GdMgAu (P-62m): theory against experiment

Volume: lab: 22.72 Å³/atom (diffraction) | calculated: r2SCAN+rVV10 22.78 Å³/atom; DFT (r2SCAN) 23.07 Å³/atom; DFT-PBE 23.55 Å³/atom